Calculations on cubic antiperovskite Mn3AgN with AM05 (remark: not the ground state) yield an electronic DOS in a window of about ±0.2 eV centered on the Fermi energy of 0.527 states/eV per atom, a spin polarisation of the electronic states near the Fermi level of -1.08 % and a highest spin magnetic moment among all atomic sites of 3.244 μB. Experiment gives it an ordered moment of 3.1 μB (for Mn). Calculations on SrCdZn2In (space group Imm2) with HSEsol yield an electronic DOS in a window of about ±0.2 eV centered on the Fermi energy of 0.364 states/eV per atom. With PBEsol+SOC, we obtain for CrP (chromium phosphide) (space group I41md) (on the lattice of VP) an electronic DOS in a window of about ±0.2 eV centered on the Fermi energy of 0.911 states/eV per atom, a highest spin magnetic moment among all atomic sites of 0.490 μB and a maximum absolute local orbital moment of 0.001 μB. Calculations on TaMo2N (space group C2/m) with PBEsol yield an electronic DOS in a window of about ±0.2 eV centered on the Fermi energy of 0.554 states/eV per atom, a mean Fermi velocity ⟨vF⟩ of 4.807 10⁵ m/s, a G_Hill of 118.3 GPa, a VRH-averaged elastic modulus E of 313.1 GPa, a Poisson's ratio νH in the Hill approximation of 0.323 and a longitudinal wave speed cL in a polycrystal of 6.113 km/s. With LDA, we obtain for PtB (platinum monoboride) (space group Cmcm) an electronic DOS in a window of about ±0.2 eV centered on the Fermi energy of 0.329 states/eV per atom and a mean Fermi velocity ⟨vF⟩ of 5.913 10⁵ m/s. With rVV10, we obtain for GeSc2SeTe3 (space group R3m) an electronic DOS in a window of about ±0.2 eV centered on the Fermi energy of 0.177 states/eV per atom. Calculations on YMn2Sn2 (space group I4/mmm) with BEEF-vdW (remark: not the ground state) yield an electronic DOS in a window of about ±0.2 eV centered on the Fermi energy of 0.914 states/eV per atom, a spin polarisation of the electronic states near the Fermi level of -45.03 % and a highest spin magnetic moment among all atomic sites of 3.482 μB. Calculations on Pt3Rh (space group Pm-3m) (at 4 GPa) with MS0 yield an electronic DOS in a window of about ±0.2 eV centered on the Fermi energy of 1.608 states/eV per atom and a mean Fermi velocity ⟨vF⟩ of 3.452 10⁵ m/s. Calculations on L12 MnPt3 with PBEsol yield an electronic DOS in a window of about ±0.2 eV centered on the Fermi energy of 0.820 states/eV per atom, a mean Fermi velocity ⟨vF⟩ of 4.039 10⁵ m/s, a spin polarisation of the electronic states near the Fermi level of 30.12 % and a highest spin magnetic moment among all atomic sites of 3.768 μB. Measurements on MnPt3 (Pm-3m) find an ordered moment of 3.72 μB (for Mn, Mn site, incompletely ordered alloy, polarized neutron diffraction). With r²SCAN+D3(BJ), we obtain for rock-salt ZrN (space group Fm-3m) (+1.5% biaxial strain in the (111) plane) an electronic DOS in a window of about ±0.2 eV centered on the Fermi energy of 0.322 states/eV per atom, a mean Fermi velocity ⟨vF⟩ of 10.28 10⁵ m/s, a Drude plasma energy ħω_p averaged over directions of 8.788 eV, an in-plane Drude plasma frequency of 8.776 eV, a bare c-axis plasma frequency ωp,c of 8.811 eV and a direction-averaged resistivity scaling figure of merit (ρ0λ) of 6.782 10⁻¹⁶ Ω m². Experiment gives ZrN (Fm-3m) a plasma energy of 8.08 eV (film, Drude-Lorentz fit to a published dielectric function), a plasma energy of 8.07 eV (at room temperature, by spectroscopic ellipsometry, on an epitaxial film) and a plasma energy of 7.35 eV (film, 295 K, Drude-Lorentz fit to published optical spectra). With HISS, we obtain for Pt3Cu5 (space group R-3m) (remark: doubtful) an electronic DOS in a window of about ±0.2 eV centered on the Fermi energy of 0.286 states/eV per atom. Calculations on SrCu3Ag2 (space group P6/mmm) with LDA (VWN) (remark: doubtful) yield an electronic DOS in a window of about ±0.2 eV centered on the Fermi energy of 0.444 states/eV per atom. Calculations on Ta2V3 (space group Fmmm) (at 4 GPa) with PBEsol yield an electronic DOS in a window of about ±0.2 eV centered on the Fermi energy of 1.319 states/eV per atom. With AM05+SOC, we obtain for IrIn2 (space group Fm-3m) an electronic DOS in a window of about ±0.2 eV centered on the Fermi energy of 0.497 states/eV per atom and a mean Fermi velocity ⟨vF⟩ of 7.823 10⁵ m/s. With HSE06, we obtain for MgHfAu2 (space group Fm-3m) (on the lattice of MgHfPd2) an electronic DOS in a window of about ±0.2 eV centered on the Fermi energy of 0.357 states/eV per atom and a mean Fermi velocity ⟨vF⟩ of 8.489 10⁵ m/s. Calculations on MoIrSi (space group Imma) with HSE06 yield an electronic DOS in a window of about ±0.2 eV centered on the Fermi energy of 0.425 states/eV per atom. With PBEsol, we obtain for C15 TiCo2 (space group Fd-3m) (+5.4% shear strain between [001] and [110]) an electronic DOS in a window of about ±0.2 eV centered on the Fermi energy of 1.396 states/eV per atom, a strain energy per atom of 15.10 meV per atom and a shearing stress of 7.571 GPa. With TPSS, we obtain for Pb2HgSnTe4 (space group P4mm) an electronic DOS in a window of about ±0.2 eV centered on the Fermi energy of 0.310 states/eV per atom. With PBEsol, we obtain for Y3HfN4 (space group Cmmm) an electronic DOS in a window of about ±0.2 eV centered on the Fermi energy of 0.140 states/eV per atom, a G_Hill of 147.3 GPa, a VRH-averaged elastic modulus E of 354.3 GPa, a Poisson's ratio νH in the Hill approximation of 0.203, a longitudinal wave speed cL in a polycrystal of 7.130 km/s and a shear sound speed (polycrystalline) of 4.354 km/s. With r2SCAN, we obtain for Mg2NiAg (space group Fm-3m) an electronic DOS in a window of about ±0.2 eV centered on the Fermi energy of 0.422 states/eV per atom, a mean Fermi velocity ⟨vF⟩ of 8.135 10⁵ m/s, a Drude plasma energy ħω_p averaged over directions of 7.075 eV and a direction-averaged resistivity scaling figure of merit (ρ0λ) of 8.625 10⁻¹⁶ Ω m². With MS2, we obtain for Ta2WTi (space group Fm-3m) (on the lattice of Ta2WCu) an electronic DOS in a window of about ±0.2 eV centered on the Fermi energy of 1.316 states/eV per atom and a mean Fermi velocity ⟨vF⟩ of 5.057 10⁵ m/s. With r²SCAN+rVV10, we obtain for ZrTiTe4 (space group P2/m) (+3.6% shear strain between [010] and [100]) (remark: doubtful) an electronic DOS in a window of about ±0.2 eV centered on the Fermi energy of 0.307 states/eV per atom. With r²SCAN+D3(BJ), we obtain for Al5N4Sb (space group R3m) an electronic DOS in a window of about ±0.2 eV centered on the Fermi energy of 0.088 states/eV per atom. Calculations on Sc4Zn3Ga (space group R-3m) with BLYP yield an electronic DOS in a window of about ±0.2 eV centered on the Fermi energy of 0.902 states/eV per atom.